Computed values

Task: estimate the PBE0@PBE result for CdSnSi2O7 (C2) (-0.75% (001) biaxial strain).
Answer: computed smallest valence-to-conduction band gap at the same k-point 5.384 eV

Task: estimate the r2SCAN+D3(BJ)-ATM result for 2H-SnS2 (P-3m1).
Answer: computed smallest valence-to-conduction band gap at the same k-point 2.250 eV
In the lab, it shows a smallest direct gap of 2.88 eV (CdI2 type (C6), direct transition, optical absorption).

Task: estimate the HSE06@PBE result for P2O5 (Fdd2).
Answer: computed smallest valence-to-conduction band gap at the same k-point 7.604 eV

Q: What does GGA-PBEsol give for Y2ScInN4 (R3m)?
A: The computed smallest valence-to-conduction band gap at the same k-point is 1.424 eV.

Q: What does LDA+U+SOC give for LiLaTi2O6 (I-42m)?
A: The computed smallest valence-to-conduction band gap at the same k-point is 2.510 eV.

Task: estimate the HSE result for Mg3P2 (P-3m1).
Answer: computed smallest valence-to-conduction band gap at the same k-point 2.616 eV
In the lab, Mg3P2 (Ia-3) shows a band gap of 1.6 eV (approximate value).

Q: What does GGA-PBEsol give for In4GaAlN6 (Cm) (+2% uniaxial deformation along [001])?
A: The computed smallest valence-to-conduction band gap at the same k-point is 0.320 eV.

Task: estimate the PBE0@PBE result for Li2InAlS4 (I-4) (lattice fixed to that of Li2InAlSe4).
Answer: computed smallest valence-to-conduction band gap at the same k-point 4.306 eV

Task: estimate the HSE result for Ca2LaTaO6 (Pmm2).
Answer: computed smallest valence-to-conduction band gap at the same k-point 4.020 eV

Task: estimate the r²SCAN result for HgZn2Sn3P6 (P-4m2) (+3% (001) biaxial strain).
Answer: computed smallest valence-to-conduction band gap at the same k-point 0.147 eV

Q: What does optB88-vdW give for PbFCl-type BaFBr?
A: The computed smallest valence-to-conduction band gap at the same k-point is 5.226 eV.
Experiment gives it a band gap of 8.3 eV (excitation spectrum threshold).

Q: What does HSE06@PBE give for AlB4N5 (Cm) (under 4 GPa pressure)?
A: The computed smallest valence-to-conduction band gap at the same k-point is 4.079 eV.

Task: estimate the GGA-PBE result for Ta2O5 (Cmmm) ([100] axis strained by +3%, remaining dimensions unchanged).
Answer: computed smallest valence-to-conduction band gap at the same k-point 2.724 eV
When unstrained Ta2O5 (Amm2) is measured, the band gap is 4.0 eV (powder, diffuse reflectance).

Q: What does HSE06@PBE give for YLuAl2O6 (P-3m1)?
A: The computed smallest valence-to-conduction band gap at the same k-point is 5.800 eV.

Q: What does GGA-PBEsol give for BaCaHf2O6 (Pm) ([010] axis strained by +2.25%, remaining dimensions unchanged)?
A: The computed smallest valence-to-conduction band gap at the same k-point is 3.615 eV.

Q: What does HSE06@PBE give for SnGeSi2O8 (P3) (+1.6% (0001) biaxial strain)?
A: The computed smallest valence-to-conduction band gap at the same k-point is 5.383 eV.

Task: estimate the HSE06@PBE result for willemite-II Si3N4.
Answer: computed smallest valence-to-conduction band gap at the same k-point 5.739 eV
When Si3N4 (c (cubic), Fd-3m) is measured, the band gap is 4.8 eV.

Q: What does HSE06@PBE give for MgI2 (R-3m) (-0.8% (0001) biaxial strain)?
A: The computed smallest valence-to-conduction band gap at the same k-point is 4.626 eV.

Task: estimate the optB88-vdW result for HgBr (I4/mmm) (-1.6% uniaxial deformation along [100]).
Answer: computed smallest valence-to-conduction band gap at the same k-point 2.489 eV

Task: estimate the r²SCAN result for Mg6ZnO7 (R-3m).
Answer: computed smallest valence-to-conduction band gap at the same k-point 4.316 eV

Q: What does HSE06@PBE give for tetragonal HfO2 (-2% (001) biaxial strain)?
A: The computed smallest valence-to-conduction band gap at the same k-point is 6.564 eV.
Experiment gives unstrained HfO2 (monoclinic, P21/c) a smallest direct gap of 5.61 eV (powder, 300 K, diffuse reflectance).

Task: estimate the GLLB-SC result for HfTiO4 (Pmc21).
Answer: computed smallest valence-to-conduction band gap at the same k-point 5.348 eV

Task: estimate the PBE0 result for Br2Cl3F3 (Cm) (-3.6% uniaxial deformation along [010]).
Answer: computed smallest valence-to-conduction band gap at the same k-point 3.721 eV

Q: What does GW (G0W0@PBE) give for Ba2SnTiO6 (Amm2)?
A: The computed smallest valence-to-conduction band gap at the same k-point is 4.236 eV.

Task: estimate the PBE+U result for Ba2PbTiO6 (P4mm).
Answer: computed smallest valence-to-conduction band gap at the same k-point 0.871 eV

Task: estimate the revPBE result for Mg3SSe2 (P3m1).
Answer: computed smallest valence-to-conduction band gap at the same k-point 2.627 eV

Q: What does GGA-PBE give for Ge3N4 (P31c) (-2.4% (0001) biaxial strain)?
A: The computed smallest valence-to-conduction band gap at the same k-point is 2.493 eV.

Q: What does PBE+D3(BJ) give for Li2SnF6 (P-31m)?
A: The computed smallest valence-to-conduction band gap at the same k-point is 4.629 eV.

Task: estimate the r²SCAN result for Pb2ZrTiO6 (Fm-3m).
Answer: computed smallest valence-to-conduction band gap at the same k-point 2.917 eV

Task: estimate the LDA result for 2H-SiC (P63mc) (started as wurtzite).
Answer: computed smallest valence-to-conduction band gap at the same k-point 3.889 eV
In the lab, SiC (cubic, F-43m) shows a smallest direct gap of 6.0 eV (300 K).

Q: What does PBE0@PBE give for SrBaZr2O6 (P4/mmm) (-0.75% uniaxial strain along [100])?
A: The computed smallest valence-to-conduction band gap at the same k-point is 6.094 eV.

Task: estimate the PBE+D3(BJ) result for WMo3S5Se3 (Cm) (-1.5% (100) biaxial strain).
Answer: computed smallest valence-to-conduction band gap at the same k-point 1.289 eV